Simulation summary

Hg₂Ge₂SeS [P2₁/m] by r2SCAN meta-GGA (remark: doubtful: it includes the strain energy of another functional's geometry) -> formation energy -0.1 eV/atom
Pt₃Co [Pm3̄m] by AM05 -> elastic constant C12 216.4 GPa, elastic constant C44 135.8 GPa, largest on-site spin moment 1.857 μB, Hill-averaged Poisson ratio 0.321, polycrystalline P-wave velocity 4.643 km s⁻¹, transverse elastic wave velocity in the polycrystal 2.382 km s⁻¹; vs measured: C44 = 102 GPa (L12 ordered (Cu3Au type), single crystal, 300 K, inelastic neutron scattering), ordered moment = 1.64 μB (for Co, polarized neutron diffraction)
RuPrNaH₆ [P4/nmm] by GAM -> average volume per atom 12 A^3/atom
Al₂Co₃Ta₃ [R32] by MACE-MPA-0 (machine-learned potential) -> average volume per atom 15 A^3/atom
La2SiO5 [C2/c], -3% biaxial strain in the (001) plane by r2SCAN+SOC (remark: doubtful) -> mh* (harmonic average over directions) 2.917 mₑ
SrMnIrAs2 [F222] by MACE-MPA-0 (machine-learned potential) -> θD from elastic constants 224.0 K
Zn3InBiSe6 [R3], on the lattice of Zn3TlInSe6 by vdW-DF2 -> conduction-band effective mass 0.20 mₑ
Hg₄Se₃S [P1̄] by PET-MAD-S 1.6+D3(BJ) (machine-learned potential) -> arithmetic mean of the Voigt and Reuss shear moduli 10.22 GPa, Hill-averaged Young's modulus 26.56 GPa, maximum zone-centre vibrational frequency of the computational cell 321.4 cm⁻¹, ΔE relative to the Pm configuration -0.511 meV atom⁻¹, Hill-averaged Poisson ratio 0.300
Sr₂Ba₂Se₃Te [I4/mmm], at 6 GPa by PET-MAD-S 1.6+D3(BJ) (machine-learned potential) -> average volume per atom 31 A^3/atom
In₂AsP [Imm2] by r2SCAN meta-GGA -> volumetric mass density 6.356 g/cm^3, avg. NN distance rNN 2.759 angstrom, a-axis length 5.601 angstrom, unit cell dimension b 5.602 angstrom, lattice parameter c 22.35 angstrom
Al₃Cd₄AgBa₂ [P4̄m2] by DFT (PBEsol) -> electronic density of states near the Fermi level (within about 0.2 eV) 0.520 states/eV per atom
SnZrHf₂Se₈ [C2/m] by DFT-LDA -> calculated band-gap energy 0.0 eV
Ge₁₀SiC [Cm] by PET-OMAD-S (machine-learned potential) (remark: without LO-TO splitting) -> highest optical phonon frequency at Γ 541 cm⁻¹
AlGa₂NiPd₂Ti₃ [Amm2] by SevenNet-0 (machine-learned potential) (remark: doubtful: it relaxed to a cell whose proportions differ from the given one's by over 8%) -> bulk elastic modulus 137 GPa
AlFe₂RuC [P4/mmm] by HSE06 hybrid DFT -> total magnetic moment per atom 0.9 μB/atom
Zn₃Hg₂MgTe₆ [Pmm2] by HLE17 -> mh* (harmonic average over directions) 0.282 mₑ
Co₅Y₂As₂ [P4/mmm] by PBEsol+DMFT -> largest paramagnetic-state d-shell local moment at long times 0.702 μB, max. d-shell μ_inst 1.530 μB, quasiparticle mass enhancement 1.859
GaNi₈ [I4/mmm] by HSE06 hybrid DFT (remark: doubtful: the cell isn't fully relaxed) -> average volume per atom 11 A^3/atom
Zn₂CdTe₃ [P3m1] by MACE-MPA-0 (machine-learned potential) -> average volume per atom 32 A^3/atom
Al₅Mo [R3̄c] by DFT-LDA -> electronic density of states near the Fermi level (within about 0.4 eV) 0.274 states/eV per atom
Zr3W3C5 [Cm], +2% biaxial strain in the (001) plane, other dimensions held by PET-MAD-S 1.6 (machine-learned potential) -> elastic strain energy 14.23 meV atom⁻¹, mean biaxial stress (tension positive) 8.657 GPa
HgZn₂Te₃ [P1], -1.2% uniaxial strain along [001] by DFT (PBEsol) -> average volume per atom 27 A^3/atom
NiPd₅Ge₄ [Pm], +1.5% uniaxial strain along [100] by DFT (PBEsol) -> average volume per atom 15 A^3/atom
AgK₂Cl [Cmcm], +6.75% shear strain between [001] and [100] by r2SCAN meta-GGA -> avg. NN distance rNN 3.023 angstrom, minimum first-shell coordination distance d_min of Cl 3.098 angstrom, distance from Cl to its farthest first-shell neighbor 3.349 angstrom